- Nd₄O₂₂Si₄V₅ (P-1): r2SCAN+U compression modulus 167 GPa
- Cu3SiO4 (Cccm): r2SCAN+U+rVV10 compression modulus 107 GPa
- CsNb₆S₈ (P-3): r²SCAN compression modulus 100 GPa
- Tb16FeP15 (Im-3m): PBEsol compression modulus 90 GPa
- Ba₆Ge₅N₂ (Pmmn): r²SCAN compression modulus 39 GPa
- NiTi₃Zn₂ (P4/mmm): r²SCAN compression modulus 129 GPa
- ordered InSb₀.₁₂₅As₀.₈₇₅ (F-43m): r²SCAN compression modulus 55 GPa
- Fe₄O₅ (Cmcm): r²SCAN compression modulus 204 GPa [measured: bulk modulus = 190 GPa (single-crystal and powder X-ray diffraction in neon)]
- Na5Sn2 (R-3m): r²SCAN compression modulus 21 GPa
- ordered Sc₁.₅In₀.₅N (P6₃/mmc): r²SCAN compression modulus 130 GPa
- Au₂PdY (Pmmn): LDA compression modulus 151 GPa
- La3AlGe3 (Imm2): r2SCAN+rVV10 compression modulus 71 GPa